$\mathrm{W_{Mo}}$ in C$_{4}$HfMoZr$_{2}$ in R3m (1/4 substitution) was studied in PET-OMat-S (machine-learned potential) (remark: doubtful: the cells may differ in a second way, such as a distortion that only some of them made, so their differences needn't come from the stated change), where its substitution energy E$_{sub}$ equals -0.09 eV.

Within GGA-PBEsol, $\mathrm{Fe_{Cu}}$ in CdCu$_{2}$SnTe$_{4}$ in I$\bar{4}$2m (Fe doping level: 25%) (remark: doubtful: the moment doesn't fit the electron count, so bands are partly filled on this k-mesh) is found to have a total spin moment m$_{s}$ of the cell of 3.125 μ_B and a largest atomic spin magnetic moment of 2.792 μ_B.

Cu$_{6}$In$_{6}$La in C2/m was studied in HSE12s, where its density of electronic states g(E) within roughly 0.4 eV on either side of the Fermi level equals 0.220 states/eV per atom.

the (1 1 0) monoclinic wolframite scandium orthoniobate surface (11.0 Å thick film) was studied in GAM, where its calculated VBM–CBM gap equals 3.02 eV. In the lab, bulk ScNbO4 (monoclinic wolframite-type, P2/c) shows a band gap of 4.8 eV (powder, UV-vis diffuse reflectance).

Within r²SCAN, the (11$\bar{2}$0) wurtzite gallium monophosphide surface (5.7 Å thick film) is found to have a mean nearest-neighbour (NN) spacing of 2.324 Å, a vertical distance between the film's topmost and bottommost nuclei of 4.192 Å and a shortest interatomic distance of 2.295 Å.

Within HISS, the (11$\bar{2}$0) AlCu$_{6}$ surface in R$\bar{3}$m (6.5 Å thick film) (remark: doubtful: it includes the strain energy of another functional's geometry) is found to have a surface formation energy of 1.33 J/m2.

Within HSE06, neutral $\mathrm{V_{Ta}}$ (site 1 of 3) in CN$_{4}$Ta$_{5}$ in P$\bar{6}$m2 (pure-element reservoirs, 40-atom supercell) (remark: doubtful: it includes the strain energy of another functional's geometry) is found to have a formation energy of 4.36 eV.

The (010) surface of KBr2 in C2/m (9.8 Å film) was studied in GGA-PBEsol, where its mean nearest-neighbour (NN) spacing equals 2.866 Å, its vertical distance between the film's topmost and bottommost nuclei equals 8.637 Å and its shortest interatomic distance equals 2.550 Å.

Within GGA-PBEsol, a neutral Hg vacancy (next to 2 Se and 2 Te) in Hg3SSeTe in Imm2 (30-atom cell) is found to have a calculated energy gap between occupied and unoccupied states of 0.026 eV.

Within r²SCAN, neutral $\mathrm{V_{Ti}}$ in Co$_{7}$Ti in Fm$\bar{3}$m (in the titanium-rich limit, using a cell of 32 atoms) (remark: doubtful) is found to have a formation energy of 2.28 eV.

Within GGA-PBEsol, neutral $\mathrm{v_{Te}}$ (site 5 of 10) in HfPd$_{3}$Te$_{10}$V in P1 (30-atom supercell) is found to have a mean outward displacement of first-shell atoms from the defect site of 0.097 Å and a maximum host-atom displacement Δr$_{max}$ of 0.200 Å.

Within LDA, $\mathrm{Ga_{Hg}}$ (site 1 of 3) in Cd$_{3}$Hg$_{3}$MgS$_{7}$ in P1 (1/6 substitution) is found to have a calculated widest band gap in the vicinity of the Fermi level of 0.604 eV and a calculated energy gap between occupied and unoccupied states of 0.000 eV.

Within GGA-PBEsol, $\mathrm{Mo_{Nb}}$ in AlCNbZr in P6$_{3}$mc (1/8 substitution) is found to have a substitution energy E$_{sub}$ of 0.73 eV.

SiSTe in P21/c was studied in rev-vdW-DF2, where its electron effective mass m* equals 0.58 m_0.

Within GGA-PBEsol, the (0 1 0) La$_{2}$NiO$_{6}$Ti surface in P2$_{1}$/c (11.1 Å thick film) is found to have a surface formation energy of 1.16 J/m2.

$\mathrm{F_{O}}$ (site 1 of 2) in InMn$_{2}$O$_{6}$Ta in R3 (1/24 substitution) was studied in PBEsol+DMFT, where its largest paramagnetic-state d-shell local moment at long times equals 4.844 μ_B and its maximum equal-time d-shell moment equals 4.860 μ_B.

the (11$\bar{2}$0) RhS$_{2}$Te surface in R$\bar{3}$m (3.5 Å thick film) was studied in r²SCAN+D3(BJ)-ATM+SOC, where its workfunction equals 5.15 eV.

$\mathrm{Te_{I}}$ (site 3 of 4) in elemental iodine in C2 (1/24 substitution) was studied in PET-OMat-S+D3(BJ) (machine-learned potential), where its substitution energy E$_{sub}$ equals 0.61 eV.

Within r²SCAN+rVV10, Pb$_{7}$S$_{2}$Se$_{2}$Te$_{3}$ in P$\bar{1}$ is found to have an orientationally averaged effective hole mass (harmonic average) of 0.123 m_0.

Within GGA-PBEsol, K$_{2}$Li$_{2}$S$_{4}$Th in C2/m is found to have an atomic volume of 23.6 Å³/atom.

Within r²SCAN+SOC, the (100) surface of La2Ru2Ga2C in C2/m (12.9 Å film) (remark: doubtful: it includes the strain energy of another functional's geometry) is found to have a surface formation energy of 1.73 J/m2.

A (10-11) film of Ti2Ta (about 9 Å thick) was studied in SOGGA, where its density of electronic states g(E) within roughly 0.2 eV on either side of the Fermi level equals 1.851 states/eV per atom.

$\mathrm{Zr_{Nb}}$ in Fe$_{9}$HfNb$_{2}$ in R$\bar{3}$m (1/6 substitution) was studied in GGA-PBEsol, where its lattice parameter a equals 4.732 Å, its c lattice constant equals 23.07 Å, its mean distance between the dopant and its 16 nearest neighbours equals 2.856 Å and its relative change in mean atomic volume equals 0.951 %.

Cl substituting for Se (next to 1 Ge, 3 Li and 2 Zr) in Li2GeZrSe4 in P2/m (1 in 16) was studied in GGA-PBEsol, where its density of electronic states g(E) within roughly 0.4 eV on either side of the Fermi level equals 0.108 states/eV per atom.

the (11$\bar{2}$0) Al$_{6}$Ni$_{3}$Pt surface in P3m1 (8.1 Å thick film) was studied in r²SCAN, where its surface formation energy equals 1.77 J/m2.

Within GGA-PBEsol, $\mathrm{Rh_{Ni}}$ in nickel in Fm$\bar{3}$m (1/27 substitution) is found to have a substitution energy E$_{sub}$ of 0.19 eV.

CuPt$_{3}$ in R$\bar{3}$m was studied in r²SCAN, where its atomic volume equals 14.5 Å³/atom.

Within r²SCAN+SOC, the (1 0 0) PdSb$_{2}$Zr surface in P4/nmm (4.2 Å thick film) (remark: doubtful: it includes the strain energy of another functional's geometry) is found to have a surface formation energy of 0.71 J/m2.

FeNbTi$_{2}$ in Cmmm was studied in GGA-PBEsol, where its Debye temperature Θ$_{D}$ from the average sound velocity equals 373.8 K.

Within r²SCAN+rVV10, Si substituting for Al (site 1 of 2) in YNi2Al3 in P6/mmm (1 in 18) is found to have a density of electronic states g(E) within roughly 0.4 eV on either side of the Fermi level of 0.430 states/eV per atom.

Within r²SCAN, a film, in (001) orientation, of MgZr (approximately 10 Å thick, {100} in cubic notation, with silver replacing the outermost magnesium) is found to have a workfunction of 3.47 eV.

Within AM05, Al$_{3}$Ba$_{2}$GaSe$_{8}$ in Pm is found to have a calculated VBM–CBM gap of 2.99 eV.